Calculated properties

Compound, Space group, Case, Method, Remark, Result, measured
sodium yttrium sulfide (NaYS2), R-3m, at 1 GPa, PBEsol, -, "elastic stiffness coefficient c33 73.86 GPa; elastic stiffness coefficient c44 30.33 GPa; Hill-averaged Poisson ratio 0.237; speed of sound (longitudinal, polycrystalline) 5.404 km s⁻¹; transverse elastic wave velocity in the polycrystal 3.171 km s⁻¹; Debye temperature from elastic wave velocities 375.6 K", -
tetragonal lead(II) titanate, P4mm, -2% biaxial strain in the (001) plane, LAK, -, calculated smallest direct gap 3.357 eV, -
TiCu, P4/mmm, on the lattice of TiAl, PBEsol, -, density of electronic states g(E) within roughly 0.2 eV on either side of the Fermi level 1.355 states/eV per atom; average Fermi velocity 3.504 10⁵ m/s; spin polarisation in the vicinity of the Fermi level -0.70 %; isotropically averaged Drude plasma energy 5.756 eV; Drude ħω_p (ab-plane component) 6.116 eV; c-axis Drude plasma frequency 4.959 eV, -
L12 AuAg3, Pm-3m, -, PBEsol, -, average volume per atom 16.7 Å³/atom, -
ReC2, P63/mmc, -, PBE, -, density of electronic states g(E) within roughly 0.2 eV on either side of the Fermi level 0.405 states/eV per atom, -
Pt2In3, P-3m1, -, LDA, doubtful: it includes the strain energy of another functional's geometry, heat of formation -0.47 eV atom⁻¹, -
ordered Ga0.25Al0.75N, P-4m2, -, PBEsol, -, cell parameter a 3.119 Å; c 8.795 Å; theoretical density 4.010 g/cc; average nearest-neighbour interatomic distance 1.901 Å; d_min(Al–first shell) 1.892 Å; maximum distance from Al to its first-shell neighbors 1.900 Å, -
ordered Si0.5Ge0.5, P-3m1, -, Tersoff (force field), -, average volume per atom 21.3 Å³/atom, -
Al3PN2, I-4m2, -, PET-OMat-S (machine-learned potential), -, average volume per atom 13.4 Å³/atom, -
L12 scandium trialuminide, -, -, PBEsol, without LO-TO splitting, highest Γ-point phonon frequency 338 1/cm, -
CoSbS, P213, -, LDA, -, average volume per atom 15.5 Å³/atom, CoSbS (Pmn21): volume 17.15 Å³/atom (diffraction)
ScAlN2, P4/mmm, "+3.6% uniaxial strain along [110], other dimensions held", GW (G0W0 from PBE), -, calculated E_gap 1.80 eV, -
Ni3C, P6322, on the lattice of Ni3N, r2SCAN, -, density of electronic states g(E) within roughly 0.2 eV on either side of the Fermi level 0.618 states/eV per atom, -
tetragonal platinous sulfide, -, at 8 GPa, PBEsol, -, lowest optical-branch frequency at the BZ center (negative for an imaginary mode) 108.5 1/cm, -
ordered In0.5Al0.5P, P-4m2, "+1.6% uniaxial strain along [110], other dimensions held", HSE06, -, calculated E_gap 2.26 eV, "In0.5Al0.5P (alloy, F-43m): smallest direct gap 2.61 eV (film, 6e+17 carriers per cm³, p-type cladding layer in laser structure, photoreflectance)"
α-magnesium dihydride, -, +0.5% uniaxial strain along [110], PBE, -, calculated smallest direct gap 4.569 eV, -
CaMgSi2O6, R-3, -, PBEsol, -, heat of formation -2.91 eV atom⁻¹, "CaMgSi2O6 (diopside, C2/c): formation enthalpy -3206.2 kJ/mol (298 K)"
sphalerite-type cadmium(II) selenide, -, +1.6% biaxial strain in the (001) plane, PBEsol, -, calculated E_gap 0.35 eV, "unstrained CdSe (zincblende, F-43m): band gap 1.7 eV (300 K)"
Al3SbAs2, I-4m2, -, PBEsol, -, theoretical density 3.911 g/cc; average nearest-neighbour interatomic distance 2.509 Å; cell parameter a 4.138 Å; c 17.49 Å; mean bond length between the Sb site and its 4 nearest neighbours 2.624 Å, -
CaCd2P2, P-3m1, +1.2% biaxial strain in the (0001) plane, PET-OMAD-S (machine-learned potential), -, "directionally averaged lattice thermal conductivity κ_L at 300 K 2.882 W/(m K); κ_ph(300 K) perpendicular to the c axis 3.090 W/(m K); κ_L,c(300 K) 2.466 W/(m K); isotopically pure lattice thermal conductivity κ_pure at 300 K, averaged over x, y and z 2.919 W/(m K)", -
Li4Zn4PN3, P-43m, -, LDA, -, "isotropic shear modulus μ (Hill approximation) 68.76 GPa; Young's modulus E in the Hill approximation 172.0 GPa; highest zone-center phonon frequency of the computed cell 587.4 1/cm; mixing energy relative to LiZnP and LiZnN in the F-43m structure 107.0 meV atom⁻¹; Hill-averaged Poisson ratio 0.251; speed of sound (longitudinal, polycrystalline) 6.593 km s⁻¹", -
InAl2N3, P3m1, "+3% biaxial strain in the (0001) plane, other dimensions held", PBEsol, -, "strain energy 25.47 meV atom⁻¹; average in-plane normal stress (+ tensile, − compressive) 10.94 GPa", -
Ga2AlP3, Imm2, -, PBEsol, without LO-TO splitting, highest Γ-point phonon frequency 434 1/cm, -
Ba2Mg4BiAs3, Cm, -, PET-OMAD-S (machine-learned potential), -, bulk modulus B 42 GPa, -
infinite-layer CaCuO2, -, -, r2SCAN, -, average volume per atom 11.6 Å³/atom, -
wurtzite aluminium nitride, P63mc, -, PBEsol, -, calculated smallest direct gap 4.076 eV, "band gap 6.2 eV (wurtzite, 300 K, direct)"
cubic dimagnesium silicide, -, -, PBE, -, average volume per atom 21.5 Å³/atom, volume 21.22 Å³/atom (diffraction)
rock-salt CaS, Fm-3m, -, PBE0, -, calculated smallest direct gap 5.232 eV, "smallest direct gap 5.34 eV (NaCl structure, 2 K, at X)"
B2 PdIn, -, -, PBEsol, -, electron-phonon mass enhancement parameter λ 0.549; electronic mean free path ℓ at 300 K 7.893 nm, -
ordered Sn0.625Si0.375, P-43m, -, PET-OMAD-S (machine-learned potential), -, heat of formation 0.13 eV atom⁻¹, -
Cs2SnBr5Cl, I4mm, -, optB88-vdW, doubtful, reciprocal of the direction-averaged inverse hole effective mass 1.145 m_e, -
HfNi2Sn, Fm-3m, on the lattice of TiNi2Sn, LDA, -, density of electronic states g(E) within roughly 0.2 eV on either side of the Fermi level 0.463 states/eV per atom; average Fermi velocity 4.356 10⁵ m/s; maximum site-projected spin moment 0.000 μB, -